Calculated properties

SbAsN2, free-standing 2D crystal, +1.5% equibiaxial in-plane strain / GGA-PBE / ionisation energy: 4.86 eV
ordered W0.5Mo0.5SSe (Cm, #8), +1.6% uniaxial deformation along [010], cell otherwise fixed / GFN1-xTB (tight binding) / theoretical lowest direct bandgap: 1.499 eV [experimental value: W0.5Mo0.5SSe (alloy, P63/mmc): optical gap = 1.74 eV (nanostructure, UV-Vis absorbance)]
bcc W / LDA / a: 3.132 Å / mass per unit volume: 19.88 g cm⁻³ / nearest-neighbor distance averaged over all atoms: 2.712 Å [experimental value: a = 3.15 Å (bcc, 298 K), density = 19.25 g/cm³ (near STP)]
PbGe7 (Pmm2, #25) / LDA / bulk elastic modulus: 64 GPa
H4MnO2BrCl (Cm, #8), +0.5% uniaxial strain parallel to [010] / HSE06 / net magnetization: 0.56 μB/atom
ordered Cd0.5Zn0.5Te (P-4m2, #115), -1.2% (110) biaxial strain / PET-OMat-S (machine-learned potential) / volume per atom: 32.5 A^3/atom
A15 V3Sn, +1% (001) biaxial strain / PET-OMat-S (machine-learned potential) / volume per atom: 15.4 A^3/atom [experimental value: unstrained V3Sn (Pm-3n): volume = 15.44 Å³/atom (diffraction)]
ordered Sr0.5Ca0.5NbO3 (P4/mmm, #123) / WC / E_f: -3.08 eV/atom